Calculated properties

In4Al2PAs5 (Cm) was studied in DFT (PBEsol), where its average volume per atom equals 25.8 Å3/atom.

Within DFT (PBEsol), ordered NaMgSb0.25P0.75 (Cm) is found to have an average volume per atom of 26.2 Å3/atom.

Within DFT (PBEsol), RuRh (R-3m) is found to have an average volume per atom of 13.4 Å3/atom.

CaCdC2O6 (R-3) was studied in DFT (PBEsol), where its average volume per atom equals 11.8 Å3/atom.

PtS (P4_2/mmc) was studied in DFT-LDA, where its average volume per atom equals 17.9 Å3/atom. As measured, it has a volume of 18.36 Å³/atom (diffraction).

ordered Mg0.5Cd0.5Te (P3m1) was studied in PET-OMat-S (machine-learned potential), where its average volume per atom equals 35.4 Å3/atom.

BiSbI6 (R3) was studied in PET-MAD-S 1.6+D3(BJ) (machine-learned potential), where its average volume per atom equals 41.5 Å3/atom.

Within MACE-MPA-0 (machine-learned potential), ordered K0.75Li0.25NbO3 (R3m) is found to have an average volume per atom of 13.5 Å3/atom.

B2 FeAl was studied in CHGNet 0.3.0 (machine-learned potential), where its average volume per atom equals 11.8 Å3/atom. Measurements on it find a volume of 12.32 Å³/atom (diffraction).

Within DFT (PBE), In2GeCl3I3 (R3m) (remark: doubtful) is found to have an average volume per atom of 36.6 Å3/atom.

Within DFT (r2SCAN), ordered Mg0.5Cd0.5TiO3 (R3) is found to have an average volume per atom of 10.9 Å3/atom.

Within DFT (r2SCAN), ordered In0.5Al0.5P (Pmn2_1) is found to have an average volume per atom of 22.9 Å3/atom.

Within DFT (r2SCAN), InGa2AlAsN3 (Cm) is found to have an average volume per atom of 16.2 Å3/atom.

Rb3Ag2AuC6N6 (P-1) was studied in PET-OMat-S (machine-learned potential), where its average volume per atom equals 27.7 Å3/atom.

SnSi2C3 (Cmc2_1) was studied in DFT (r2SCAN), where its average volume per atom equals 11.9 Å3/atom.

PbZrBr6 (P312) was studied in DFT-LDA, where its average volume per atom equals 31.8 Å3/atom.

Within PBE+D3(BJ), WVS4 (C2/m) is found to have an average volume per atom of 16.9 Å3/atom.

Within PBE+D3(BJ), ReSTe (P6_3mc) is found to have an average volume per atom of 19.7 Å3/atom. When ReSTe (F-43m) is measured, the volume is 21.19 Å³/atom (diffraction).

Within PET-MAD-S 1.6 (machine-learned potential), ordered Sn0.75Si1.25C (Pm) is found to have an average volume per atom of 16.1 Å3/atom.

ordered W0.5Mo0.5O3 (Pm) was studied in rev-vdW-DF2, where its average volume per atom equals 12.7 Å3/atom.

Within DFT (PBE), ordered RuGe0.5Si0.5 (P2_1) is found to have an average volume per atom of 14.0 Å3/atom.

Within DFT (PBE), TeS3 (Im-3m) is found to have an average volume per atom of 21.0 Å3/atom.

Within DFT (PBE), RbAlGeO4 (P63) is found to have an average volume per atom of 16.6 Å3/atom.

Within RPBE, B2 LiMg (Pm-3m) is found to have an average volume per atom of 21.0 Å3/atom.